Simulation summary

Compound  Symmetry  System  Theory  Remark  Result  measured
Bi2O3  P31c, trigonal  -3.6% (0001) biaxial strain, out-of-plane dimension fixed  HSE06  -  calculated energy gap 2.20 eV  Bi2O3 (phase not stated): band gap 2.8 eV (n-type)
Bi4CuPd3Sr2  P-4m2, tetragonal  uniaxial strain ε = -1.6% along [100]  MACE-MPA-0 (machine-learned potential)  -  energy relative to the unstrained structure 0.924 meV/atom; longitudinal stress in uniaxial tension (+) or compression (−) -0.705 GPa  -
Al5Mn2Mo  I4/mmm, tetragonal  -4.5% [100] uniaxial strain, lateral dimensions fixed  HSEsol  -  calculated energy gap 0.00 eV  -
CoMo4Nb  F-43m, cubic  -  PBEsol  not the ground state; without LO-TO splitting  maximum zone-center phonon frequency (no LO-TO splitting) 331 1/cm  -
CrGeF4  C2/c, monoclinic  3 GPa  PBEsol+DMFT  -  maximum dynamically screened moment of a d shell in the paramagnetic state 3.935 μB; max. instantaneous d moment 3.960 μB  -
Cu2BeF4  I-42m, tetragonal  -  r2SCAN  -  formation energy from the elements -2.03 eV per atom  -
Ge4SSe2Te  P4mm, tetragonal  -  PBEsol  -  atomic volume 22.4 Å³/atom  -
WAs  Cmcm, orthorhombic  -  PBEsol  -  Debye temperature from elastic wave velocities 332.0 K  -
GaInP2  P3m1  -  HSE06  -  calculated lowest direct band-gap energy E_dir 1.518 eV  GaInP2 (alloy, F-43m): band gap 1.9 eV (295 K)
Bi2Sb4SeTe8  Cm  +2.4% biaxial strain in the (001) plane  MACE-MPA-0+D3(BJ) (machine-learned potential)  -  energy relative to the unstrained structure 5.564 meV/atom; mean in-plane stress (negative in compression) 1.129 GPa  -
GeBiSbTe4  -  nanosheet, +2.4% in-plane biaxial strain  HSEsol  -  calculated energy gap 0.33 eV  -
MoTa4HfSi4  P4/m, tetragonal  -  LDA+SOC  -  D(E) averaged from about 0.2 eV below to about 0.2 eV above E_F 0.607 states/eV per atom  -
InCaAsSe  R3m, rhombohedral  -  PBEsol  -  atomic volume 31.3 Å³/atom  -
SbOCl  P4/nmm, tetragonal  -  r²SCAN+D3(BJ)  -  median energy of optical transitions 5.958 eV  -
rhombohedral LaOF  R-3m  -  HSE06+D3(BJ)  -  calculated lowest direct band-gap energy E_dir 5.846 eV  -
GaIn2As3  C2/m, monoclinic  -  PBEsol  -  shortest Ga nearest-neighbour distance 2.731 Å; largest Ga–ligand distance in the first coordination shell 3.277 Å  -